Simulation summary

## Cu₂ZnI₄ (I4̄2m), +2% axial strain along [100] at fixed cross-section
DD-RSH-CAM results
calculated band gap E_g: 4.17 eV
expt.: Cu2ZnI4 (I-42m): band gap = 3.1 eV (film, optical absorption)

## CsK₂TlF₄ (Cm)
hybrid DFT (HSE06) results
calculated band gap E_g: 4.95 eV

## HfCuGa (Immm)
vdW-DF2 results
calculated band gap E_g: 0.00 eV

## BiSc3Te6 (R3m)
DFT (LDA) results
calculated band gap E_g: 0.35 eV

## MgScTiCSn (Pmmm), +2.25% uniaxial strain along [010]
hybrid DFT (HSE06) results
calculated band gap E_g: 0.00 eV

## Y₄CSeS₂ (P2/m)
HISS results
calculated band gap E_g: 0.00 eV

## RuCu₄Al₅ (P4/m)
hybrid DFT (HSE06) results
calculated band gap E_g: 0.00 eV

## CsBrF₂ (R3̄m), +1.5% (0001) biaxial strain
DFT (r2SCAN) results
calculated band gap E_g: 3.62 eV

## Zr₃Pd₄Sb₄ (I4̄2m)
rev-vdW-DF2 results
calculated band gap E_g: 0.62 eV

## Ba₃Mg₂Cu₂P₄ (P3̄m1), in the unit cell of Ba₃Mg₂Cu₂As₄
evGW@r2SCAN results
calculated band gap E_g: 0.85 eV

## Ba₄SbTe₂Cl (I4/mmm), in the unit cell of Sr₄SbTe₂Cl
hybrid DFT (HSE06) results
calculated band gap E_g: 0.64 eV

## Ba2Ca2As2O (I4/mmm)
DD-r2SCANH results
calculated band gap E_g: 1.49 eV

## B1 gallium mononitride, [001] axis strained uniaxially by -1%
hybrid DFT (HSE06) results
calculated band gap E_g: 1.80 eV
expt.: unstrained GaN (phase not stated): band gap = 3.4 eV (direct, approximate)

## TaO₂F (tantalum dioxide fluoride) (Imma)
DFT-PBEsol results
calculated band gap E_g: 2.52 eV
expt.: TaO2F (perovskite-type with empty A site, Pm-3m): band gap = 4.1 eV (powder, diffuse reflectance)

## Rh3Pt3Au2Zn4 (I4/mmm)
HISS results
calculated band gap E_g: 0.00 eV

## LuZr₂N₃ (I4/mmm)
r2SCAN-L results
calculated band gap E_g: 0.00 eV